According to revPBE+D3(BJ), AuAl in Pm-3m has a volume of 15.5 Å^3/atom.

At the LDA level, a 2D slab of Bi₂Se₂Te (+1% in-plane biaxial strain) shows a VBM depth below vacuum of 6.12 eV.

According to PBEsol, Cs₂Se₃ in No. 36 has a calculated band gap of 0.68 eV.

According to PBEsol, MoW₂N₃ in No. 190 (-1% (11-20) biaxial strain) has a lattice parameter a of 4.903 angstrom, a unit-cell edge length c of 5.663 angstrom, a volumetric mass density of 14.12 g/cm^3, a mean nearest-neighbour distance of 2.161 angstrom, a smallest first-neighbour distance of nitrogen of 2.154 angstrom and a maximum distance from N to its first-shell neighbors of 2.181 angstrom.

According to PBE, HfNiZn5 in P4/mmm has an E_f of -0.19 eV atom⁻¹.

At the PET-OMat-S (machine-learned potential) level, beta-magnesium arsenide in No. 164 shows a Hill shear modulus of 21.80 GPa, a Hill-averaged Young's modulus of 57.52 GPa, a C11 of 98.43 GPa, a C12 of 44.97 GPa, a C13 of 29.81 GPa and a C33 of 78.25 GPa.

According to SCAN, PbFBr in P4/nmm (on the lattice of PbFCl) has a directionally averaged hole effective mass (harmonic mean) of 0.965 m_e.

According to rev-vdW-DF2, NbWTe4 in P-6m2 (+0.5% uniaxial strain along [1-100]) has a DOS within ~0.2 eV of E_F of 0.583 states/eV per atom, a total energy per atom referenced to zero strain of 0.154 meV per atom and a uniaxial stress (tension positive) of 0.504 GPa.

According to LDA, CdInAlO4 in R3m (+1.5% biaxial strain in the (0001) plane) has a volume of 12.2 Å^3/atom.

According to MACE-MPA-0 (machine-learned potential), Ga₇Te₁₀ in No. 155 ([1-100] axis strained by +2.4%, remaining dimensions unchanged) has a total energy per atom referenced to zero strain of 1.976 meV per atom and a uniaxial stress (tension positive) of 0.761 GPa.

According to PBE, β-quartz germanium dioxide (at 6 gigapascals) has a volume of 15.7 Å^3/atom. When GeO2 (P42/mnm) at ambient pressure is measured, the volume is 9.21 Å³/atom (diffraction).

According to optB88-vdW, ordered W₀.₅Mo₀.₅Te₂ in No. 187 (remark: doubtful) has a m_e* of 0.90 m_e.

At the GW (G₀W₀@PBE) level, ordered Si₀.₅Ge₀.₅O₂ in No. 65 (-1.5% (001) biaxial strain) shows a calculated band gap of 5.82 eV.

According to PBE, a sheet of BiSbSeTe2 (+3.2% uniaxial strain in its plane, at right angles to a shortest lattice vector) (remark: doubtful) has a VBM depth below vacuum of 5.30 eV.

At the GW (G₀W₀@PBE) level, YTlO₃ in No. 155 shows a calculated smallest direct gap of 1.986 eV.

According to PBE, KF in Fm-3m has a mean high-frequency relative permittivity of 1.955, a long-wavelength refractive index n_∞ averaged over polarisation directions of 1.398 and a Δn (n_e − n_o) of 0.000. When it is measured, the electronic permittivity is 1.85 and the refractive index is 1.352 (single crystal, at 589 nm, 298 K).